Computed values

Sn5Ge3O8 (I4mm), on the lattice of Pb5Ge3O8 | r²SCAN | theoretical smallest direct gap: 1.411 eV
InGaAl3Sb5 (Cm), +1.6% biaxial strain in the (001) plane, other dimensions held | r2SCANh | theoretical smallest direct gap: 1.249 eV
C1 Cl1 N1 (I4mm) | r2SCAN+rVV10 | theoretical smallest direct gap: 5.844 eV
Zn3Al2S5Se (R3), +3% biaxial strain in the (0001) plane, other dimensions held | r2SCAN+rVV10 | theoretical smallest direct gap: 2.519 eV
chloranil (C6Cl4O2), -1.5% biaxial strain in the (001) plane | HSE06+D3 | theoretical smallest direct gap: 2.614 eV
ordered In0.8Ga0.2N (I-4), +1.2% biaxial strain in the (001) plane | r2SCAN+D4 (remark: doubtful: the gap is so narrow that the bands may be crossed or inverted) | theoretical smallest direct gap: 0.126 eV [measured: In0.8Ga0.2N (alloy, P63mc): band gap 0.98 eV (film, 10 K, photoluminescence)]
Ag3 Cu1 Se6 Si2 (P1), at 6 GPa | sX-LDA | theoretical smallest direct gap: 1.285 eV
Hg1 Mg5 S1 Te5 (Pmm2) | r2SCAN+D3(BJ) | theoretical smallest direct gap: 1.866 eV